AuCo₄Cu₅Hf₆ (Amm2), at 4 GPa by PET-MAD-S 1.6 (machine-learned potential) => volume 15.0 Å³ per atom
BrF₂K (R-3m) by r2SCAN => electron effective mass 1.08 electron masses
In6PAs5 (C222) by GFN1-xTB (tight binding) => lowest optical phonon at the zone centre (negative if imaginary) 13.19 cm⁻¹
AlHg₂LiSe₄ (I-42m) by r2SCAN => volume 26.2 Å³ per atom
Al₄Ga₂NiY (R-3m) by PBEsol => density of states within about 0.2 eV of the Fermi level 0.417 states/eV per atom, shear modulus (Hill average) 41.66 GPa, Young's modulus (Hill average) 107.5 GPa, elastic constant C11 149.8 GPa, elastic constant C12 57.72 GPa, elastic constant C13 56.78 GPa
AgAsLi₂S₃Se (Cm) by mBEEF (remark: doubtful: it includes the strain energy of another functional's geometry) => formation energy -0.68 eV per atom
C15 Co₂Zr, +0.5% biaxial strain in the (001) plane by EAM (force field) => volume 13.9 Å³ per atom; vs expt.: unstrained Co2Zr (Fd-3m): volume = 13.89 Å³/atom (diffraction)
CrPb₂ (P6₂22) by optB88-vdW+SOC => calculated band gap 0.00 eV
Pb₄SSe₄Sr (Immm), -1% biaxial strain in the (100) plane by HSE06 => volume 28.7 Å³ per atom
In₅N₂P₂Sb (C2) by MACE-MPA-0 (machine-learned potential) => bulk modulus 72 GPa
O₆Pb₃W (Fm-3m) by r2SCAN => volume 15.9 Å³ per atom
Ti4PbSn (P-6m2) by LDA => density of states within about 0.2 eV of the Fermi level 0.679 states/eV per atom
Al₄Pt₂V (R-3m), +1% uniaxial strain along [1-100] by r2SCAN (remark: not the ground state) => density of states within about 0.4 eV of the Fermi level 0.392 states/eV per atom, energy relative to the unstrained cell 1.133 meV/atom, uniaxial stress, positive in tension 2.356 GPa
InTe-I, +2.4% uniaxial strain along [001], other dimensions held by BEEF-vdW => onset of strong absorption (10 per μm) 1.603 eV, reflectance at 589 nm 47.02 %, refractive index at 589 nm 4.686, extinction coefficient at 589 nm 1.745, refractive index at 193 nm 0.815, extinction coefficient at 193 nm 1.926
alpha-O₃W (P4/nmm) by HSE06@PBE => calculated band gap 2.20 eV; vs expt.: O3W (P21/c): band gap = 2.8 eV (approximate)
Al₂Ni₉Si (P4/mmm), at 1.5 GPa by TM => volume 10.6 Å³ per atom